Calculated properties

triclinic C12H12N2O5 in P-1, #2 / HSE06 hybrid DFT / theoretical band gap: 3.49 eV
tetragonal ZrIrAl5 in P4/mmm, #123 / r2SCAN meta-GGA / permittivity at 633 nm (ε1): 1.7 / permittivity at 633 nm (ε2): 18
triclinic C24H16Cd2N14O6 in P-1, #2 / r2SCAN+rVV10 / mean Bader basin volume (Cd): 14.6 Å³ / mean Bader basin volume (C): 9.9 Å³ / mean Bader basin volume (O): 16.4 Å³ / mean Bader basin volume (N): 13.0 Å³ / mean Bader basin volume (H): 5.9 Å³
tetragonal potassium borohydride in P42/nmc, #137 / r2SCAN meta-GGA / volume: 11.9 Å³ per atom; vs measured: volume = 12.01 Å³/atom (diffraction)
Pd2InO4 in I41/a / r2SCAN meta-GGA / volume: 11.3 Å³ per atom
trigonal Tl2Pb7 in P-31m, #162 / r2SCAN meta-GGA / resistivity times mean free path along worst axis: 11.1 ×10⁻¹⁶ Ω m²
rhombohedral NiPd3Se6 in R3, #146 / r2SCAN meta-GGA / field gradient Vzz (Ni): -0.28 ×10²¹ V/m² / field gradient's asymmetry (Ni): 0.17 / quadrupole coupling size (Ni): 1.11 MHz / highest NQR line (Ni): 0.560 MHz
hexagonal LaRuZn in P-62m, #189 / r2SCAN meta-GGA / states at the Fermi level: 0.62 per eV per atom
hexagonal dysprosium hexacyanocobaltate in P63/mmc, #194 / r2SCAN meta-GGA / electron mass (in the ab plane): 2.0 m_e / electron mass (along c): 1.8 m_e
D019 WCo3 in P63/mmc / r2SCAN meta-GGA / states at the Fermi level per eV per atom of its element (W 5d): 0.34 / states at the Fermi level per eV per atom of its element (Co 3d): 0.70
cubic YRh3C in Pm-3m, #221 / r2SCAN meta-GGA / reflectance (450 nm): 52 % / reflectance (550 nm): 57 % / reflectance (633 nm): 51 % / reflectance (650 nm): 50 %
NbV3Se2S6 in Pmm2 / r2SCAN+rVV10 / mean Bader basin volume (Nb): 12.1 Å³ / mean Bader basin volume (V): 9.3 Å³ / mean Bader basin volume (Se): 25.3 Å³ / mean Bader basin volume (S): 23.0 Å³
trigonal Zr2Pd4In3 in P-3m1, #164 / r2SCAN meta-GGA / mean Bader basin volume (Zr): 14.4 Å³ / mean Bader basin volume (Pd): 20.1 Å³ / mean Bader basin volume (In): 18.9 Å³
Ca6Pb2NH in Fm-3m / r2SCAN meta-GGA / formation energy: -0.89 eV per atom
monoclinic PaTcIn in C2/m, #12 / r2SCAN meta-GGA / interband ε2 (0.5 eV): 53 / interband ε2 (0.75 eV): 40 / interband ε2 (1 eV): 34 / interband ε2 (1.25 eV): 27 / interband ε2 (1.5 eV): 30 / interband ε2 (2 eV): 24
MgInIO6 in P-31c / r2SCAN + SOC / valence spin splitting: 0.00 meV / valence spin splitting coefficient α: 0.00 eV Å / conduction spin splitting: 0.00 meV / conduction spin splitting coefficient α: 0.00 eV Å
EuAg4In8 in I4/mmm / r2SCAN meta-GGA / shear modulus: 19.1 GPa / Young's modulus: 51.9 GPa / Poisson ratio: 0.36 / density: 8.44 g/cm³ / hydrostatic bulk modulus: 59.8 GPa / universal anisotropy index: 0.11
monoclinic SrEu(OH)2Br2 in Cm, #8 / r2SCAN meta-GGA / electron effective mass: 0.38 electron masses
hexagonal HfCuGa in P63mc, #186 / r2SCAN meta-GGA / electrons per atom (filled shells, Ga 4p): 2.8 / band centre from the Fermi level (filled shells, Ga 4p): -2.78 eV
orthorhombic EuCuSn2 in Cmcm, #63 / r2SCAN meta-GGA / mean Bader basin volume (Eu): 21.8 Å³ / mean Bader basin volume (Cu): 17.6 Å³ / mean Bader basin volume (Sn): 29.1 Å³
monoclinic Li3Cr2VO6 in C2/m, #12 / r2SCAN+U / electron effective mass: 32.00 electron masses
orthorhombic Bi2Ga2Al2O9 in Pbam, #55 / r2SCAN meta-GGA / energy above hull: 13 meV/atom / cohesive energy: 5.11 eV/atom / density: 6.64 g/cm³ / formation energy with spin-orbit coupling: -2.183 eV/atom
Hf2FePdSb2 in I-42d / r2SCAN meta-GGA / mean Bader charge (Hf): 1.57 e / mean Bader charge (Fe): -0.87 e / mean Bader charge (Pd): -1.26 e / mean Bader charge (Sb): -0.51 e
monoclinic Ba2AgAl3 in Cm, #8 / r2SCAN meta-GGA / mean Bader basin volume (Ba): 30.8 Å³ / mean Bader basin volume (Ag): 33.3 Å³ / mean Bader basin volume (Al): 26.9 Å³